DFT results

Q: What does r²SCAN give for TiVAs in No. 139?
A: The density ρ is 6.48 g/cc, the E_compound − E_competing phases is 15 meV/atom and the cohesive energy is 4.94 eV atom⁻¹.

Q: What does r²SCAN give for Heusler Ni2HfAl?
A: The net magnetization is 0.0 μ_B/atom.

Task: estimate the r2SCAN+rVV10 result for VP2O7 in No. 4.
Answer: current spin polarization along the optimal direction 0.0 %, maximum altermagnetic spin splitting 0.00 eV, average altermagnetic spin splitting 0.000 eV and energy by which the lowest altermagnetic ordering is favored over its best non-AM competitor -1.6 meV per magnetic atom

Task: estimate the r2SCAN+D4 result for Li2LuBiI6 in P21/m.
Answer: net magnetization 0.0 μ_B/atom

Task: estimate the PBE result for MnNiPt in No. 62.
Answer: net magnetization 0.0 μ_B/atom

Q: What does PBE0 give for SrPb3F8 in No. 166?
A: The net magnetization is 0.0 μ_B/atom.

Q: What does PBE give for Zr6CoCd2 in P-62m?
A: The density ρ is 7.20 g/cc, the E_compound − E_competing phases is 37 meV/atom, the cohesive energy is 4.99 eV atom⁻¹ and the electronic density of states at the Fermi level N(E_F) is 1.18 per eV per atom.

Task: estimate the r2SCAN+U+rVV10 result for CsCrCl3 in No. 63.
Answer: mean atomic volume 27 Å^3/atom
In experiments on CsCrCl3 (P63mc), the volume is 28.38 Å³/atom (diffraction).

Task: estimate the r²SCAN result for LiCaFeF6 in No. 1.
Answer: density ρ 3.11 g/cc, E_compound − E_competing phases 72 meV/atom and cohesive energy 4.73 eV atom⁻¹

Task: estimate the r²SCAN result for Li2Mn3CuP3 in No. 115.
Answer: largest atomic magnetic moment 3.78 μ_B, magnetization 0.00 T and energetic preference for ferromagnetism over the lowest-lying alternative ordering -500 meV per magnetic atom

Task: estimate the PBE result for LiSc3Al3Si2 in Amm2.
Answer: enthalpy of formation -0.5 eV atom⁻¹

Task: estimate the PBEsol result for RuTe2 in Pa-3.
Answer: net magnetization 0.0 μ_B/atom